DFT results

| Crystal | Space group | Case | Functional | Remark | Result | observed |
|---|---|---|---|---|---|---|
| layered LiCoO₂ | - | - | GGA-PBEsol | - | lowest Γ-point phonon frequency excluding acoustic modes (imaginary reported as negative) 241.9 cm-1; average lattice thermal conductivity at room temperature 27.80 W/m·K; in-plane (⊥ c) lattice thermal conductivity at room temperature 38.03 W/m·K; c-axis phonon thermal conductivity κ_ph at room temperature 7.319 W/m·K; lattice thermal conductivity (κ_xx + κ_yy + κ_zz)/3 at room temperature with one isotope per element 28.32 W/m·K | thermal conductivity 4 W/(m K) (polycrystal, 280 K, steady-state) |
| trigonal ordered Sc₀.₂₅Al₀.₇₅N | P3m1 | lattice fixed to that of GaAl₃N₄ | PBE0 | - | theoretical VBM–CBM gap 5.06 eV | - |
| cubic Laves phase LuAl₂ | Fd3̄m | - | PET-OMAD-S (machine-learned potential) | - | arithmetic mean of the Voigt and Reuss shear moduli 57.87 GPa; Young's modulus (Voigt–Reuss–Hill average) 141.5 GPa; c11 168.8 GPa; c12 43.19 GPa; c44 54.79 GPa; Poisson's ratio (Voigt–Reuss–Hill average) 0.223 | - |
| marcasite FeTe2 | Pnnm | - | GGA-PBEsol | - | atomic volume 20.6 A^3/atom | volume 21.44 Å³/atom (diffraction) |
| MgAlSi | P4/nmm | - | PET-OMAD-S (machine-learned potential) | without LO-TO splitting | highest phonon wavenumber at q = 0 (without LO–TO splitting) 344 cm-1 | - |
| ScAuSn | P63/mmc | - | MACE-MPA-0 (machine-learned potential) | without LO-TO splitting | highest phonon wavenumber at q = 0 (without LO–TO splitting) 197 cm-1 | - |
| tetragonal MgPb₂S₂Se | I4/mmm | - | GGA-PBEsol | - | c13 21.66 GPa; c33 121.8 GPa; c44 5.86 GPa; Poisson's ratio (Voigt–Reuss–Hill average) 0.338 | - |
| tetragonal RhPtNiAl₃ | P4mm | - | GGA-PBEsol | - | room-temperature resistivity 13.3 μΩ·cm | - |
| tetragonal BaO₂ | I4/mmm | +2.4% (001) biaxial strain, out-of-plane dimension fixed | PBE0@PBE | - | theoretical smallest direct gap 4.587 eV | - |
| Ti₂CSn MAX phase | - | - | PET-OMat-S (machine-learned potential) | - | atomic volume 15.1 A^3/atom | - |
| tetragonal ordered Sc₀.₅Al₀.₅N | P4̄m2 | ε_biax = +1.5% in the (100) plane | GGA-PBE | - | atomic volume 12.8 A^3/atom | - |
| trigonal WMoCSi | P3m1 | - | GGA-PBEsol | - | Debye temperature from elastic wave velocities 577.1 K | - |